First-principles data

Within HSE06 hybrid DFT, vanadium at the germanium position (6-fold site) in titanite-type CaGe$_{2}$O$_{5}$ [#15] (1 in 8) is found to have a lattice parameter along the a axis of 6.593 angstrom, a b-axis lattice constant of 8.795 angstrom, a c of 6.936 angstrom, a doped-site bond distance d$_{avg}$, averaged over the 6 nearest neighbours of 1.932 angstrom and a ΔV$_{atom}$/V$_{atom}$ of 0.678 %.
Within r2SCAN meta-GGA, BaRhPdSb2 [P4/nmm] is found to have a lattice parameter along the a axis of 4.752 angstrom, a c of 10.53 angstrom, a crystal density of 8.243 g/cm^3, an average nearest-neighbor distance of 2.859 angstrom and a shortest interatomic distance d$_{min}$ of 2.669 angstrom.
Within r2SCAN meta-GGA, Ag$_{2}$CuSbTe$_{4}$ [#121] is found to have a lattice parameter along the a axis of 6.230 angstrom, a c of 12.91 angstrom, a crystal density of 6.041 g/cm^3, an average nearest-neighbor distance of 2.655 angstrom and a shortest interatomic distance d$_{min}$ of 2.577 angstrom.
A Cd$_{\mathrm{Al}}$ center in V$_{2}$Ir$_{3}$Al [#123] (1 in 4) was studied in r2SCAN meta-GGA, where its lattice parameter along the a axis equals 2.805 angstrom, its c equals 10.58 angstrom, its doped-site bond distance d$_{avg}$, averaged over the 12 nearest neighbours equals 2.741 angstrom and its ΔV$_{atom}$/V$_{atom}$ equals 2.085 %.
B substituting for Ga in GaAl3N4 [Cc] (1 in 4) was studied in r2SCAN meta-GGA, where its lattice parameter along the a axis equals 10.66 angstrom, its b-axis lattice constant equals 6.154 angstrom, its c equals 5.327 angstrom, its doped-site bond distance d$_{avg}$, averaged over the 4 nearest neighbours equals 1.694 angstrom and its ΔV$_{atom}$/V$_{atom}$ equals -3.387 %.
As measured, SmTl (Pm-3m) has a = 3.83 Å (diffraction). SmTl [Pm-3m] was studied in DFT (PBEsol), where its lattice parameter along the a axis equals 3.874 angstrom, its crystal density equals 10.13 g/cm^3, its average nearest-neighbor distance equals 3.355 angstrom and its shortest interatomic distance d$_{min}$ equals 3.355 angstrom.
Ru substituting for Co (site 4 of 7) in IrRh6Co7 [P3m1] (14.3% Ru) was studied in r2SCAN meta-GGA, where its lattice parameter along the a axis equals 2.649 angstrom, its c equals 29.38 angstrom, its doped-site bond distance d$_{avg}$, averaged over the 12 nearest neighbours equals 2.630 angstrom and its ΔV$_{atom}$/V$_{atom}$ equals 1.431 %.
Within r2SCAN meta-GGA, a Ge$_{\mathrm{C}}$ center (site 3 of 3) in Ti$_{8}$C$_{5}$ [#166] (1 in 10) is found to have a lattice parameter along the a axis of 6.226 angstrom, a c of 14.95 angstrom, a doped-site bond distance d$_{avg}$, averaged over the 6 nearest neighbours of 2.344 angstrom and a ΔV$_{atom}$/V$_{atom}$ of 4.425 %.
In the lab, Ta2AlC (P63/mmc) shows a = 3.075, c = 13.83 Å. 211 MAX phase Ta$_{2}$AlC was studied in r2SCAN meta-GGA, where its lattice parameter along the a axis equals 3.076 angstrom and its c equals 13.93 angstrom.
Within r2SCAN meta-GGA, Sc$_{7}$In [#225] is found to have a lattice parameter along the a axis of 9.186 angstrom.
Within HSE06 hybrid DFT, Rb$_{2}$MgZn$_{2}$Se$_{4}$ [#12] is found to have a lattice parameter along the a axis of 15.85 angstrom, a b-axis lattice constant of 4.032 angstrom, a c of 7.953 angstrom, a crystal density of 4.404 g/cm^3, an average nearest-neighbor distance of 2.715 angstrom and a lattice angle β of the conventional cell of 107.8 deg.
Within r2SCAN meta-GGA, Mn$_{4}$CuS$_{8}$ [#216] (remark: not the ground state) is found to have a lattice parameter along the a axis of 9.763 angstrom, a crystal density of 3.853 g/cm^3, an average nearest-neighbor distance of 2.310 angstrom and a shortest interatomic distance d$_{min}$ of 2.248 angstrom.
Within r2SCAN meta-GGA, WAlC$_{2}$ [#156] is found to have a lattice parameter along the a axis of 3.310 angstrom and a c of 5.322 angstrom.
Within DFT (PBEsol), PuPd2Si2 [I4/mmm] (remark: not the ground state) is found to have a lattice parameter along the a axis of 4.041 angstrom, a c of 10.17 angstrom, a crystal density of 10.26 g/cm^3, an average nearest-neighbor distance of 2.522 angstrom and a shortest interatomic distance d$_{min}$ of 2.313 angstrom.
Within r2SCAN meta-GGA, Zr2CuTe4 [I41/amd] is found to have a lattice parameter along the a axis of 8.279 angstrom and a c of 11.72 angstrom.
Ge substituting for C (next to 3 Si and 1 Ti) in NbTi2SiC4 [P3m1] (1 in 16) was studied in r2SCAN meta-GGA, where its lattice parameter along the a axis equals 3.340 angstrom, its c equals 10.96 angstrom, its doped-site bond distance d$_{avg}$, averaged over the 4 nearest neighbours equals 2.314 angstrom and its ΔV$_{atom}$/V$_{atom}$ equals 4.682 %.